Computed values

Within G₀W₀@r2SCAN, K3NdV2O8 in P21/m (remark: 4f levels left out) is found to have a minimum direct band gap Eg (G0W0 on r2SCAN) of 6.30 eV and a ΔEg (direct minus fundamental, G0W0 from r²SCAN) of 0.04 eV.

Within PBEsol, ZrTa₄As in #129 is found to have an incompressibility of 150 GPa.

TiSi₂P₄ in #160 (start: r²SCAN) was studied in GW (G₀W₀@r2SCAN), where its calculated band gap Eg equals 0.61 eV.

Within r2SCAN, the (100) surface of ZnBe3Te4 in P-43m is found to have a γ_surf of 0.62 J/m2.

Within r2SCAN, Ta₃Ni₄Si₂ in #63 is found to have a formation energy per atom of -0.59 eV atom⁻¹.

BiCu₃Al₄O₁₂ in #204 was studied in HSE06, where its calculated direct band gap equals 2.59 eV.

Within r2SCAN+rVV10, KSr₂Ni₅Ge₅ in #129 is found to have a formation energy per atom of -0.44 eV atom⁻¹.

Within r2SCAN, La₇RhTi₇NbSb₈O₄₈ in #143 (remark: the magnetic order is undecided) is found to have a largest site-resolved magnetic moment of 2.26 Bohr magnetons, a magnetization of 0.04 T and an energy change from FM to the most stable non-FM ordering of 0.0 meV per magnetic atom.

Within r2SCAN+U, scaled to measurement, Mg₅Cd₃Hf₄O₁₆ in #5 is found to have a Mn²⁺ emission energy (r2SCAN+U) of 2.56 eV.

Within r2SCAN, Hf₄Zr₂Sn₃N₄ in #25 is found to have a calculated band gap Eg of 0.00 eV.

Within r2SCAN, V₂Tc₂Si in #139 is found to have an atomic volume of 13.2 Å3/atom.

BaTb₂Ir₆ (0001) in #164 was studied in r2SCAN, where its γ_surf equals 0.71 J/m2.

Within r2SCAN, LiCa₂Mg₂AlN₄ in #14 is found to have an electronic part of the relative permittivity at the r²SCAN level of 4.99.

Within HSE06, zinc-blende AlN is found to have a calculated band gap Eg of 4.56 eV. When it is measured, the band gap is 5.34 eV (zinc blende, indirect).

Within r2SCAN, the (151) surface of Y2PdSn6 in Cmmm is found to have an electron work function of 4.14 eV.

BiCu15MgZn8Ge7S32 in P-4 was studied in r2SCAN, where its atomic volume equals 19.0 Å3/atom.

Within r2SCAN+rVV10, ZnWO₄ in #13 is found to have an atomic volume of 10.8 Å3/atom. Measurements on it find a volume of 11.07 Å³/atom (293 K, diffraction).

Within r2SCAN, PbAl₂S₃ in #164 is found to have an atomic volume of 23.0 Å3/atom.

cubic perovskite BaNbO₃ in #221 (double counting: following, kelvin: 600) was studied in r2SCAN+DMFT at 600 K, where its proportion of states on the magnetic ions at the poorer edge of the DMFT band gap, defined as 0 if the gap is absent or set by a broad band equals 0.00 %.

Rh₂ZnTe (0 0 1) in #139 was studied in r2SCAN, where its γ_surf equals 0.09 J/m2.

Within r2SCAN, Ba₁₆Ga₆O (3 0 1) in #5 is found to have an electron work function of 2.32 eV.

SbB₃O₆ in #5 was studied in HSEsol, where its calculated band gap Eg equals 5.30 eV.

The (0001) surface of Mg2SnI6 in R3m was studied in r2SCAN+rVV10, where its γ_surf equals 0.10 J/m2.

Within r2SCAN, InHf₂SbS₆ in #162 is found to have a calculated band gap Eg of 1.55 eV.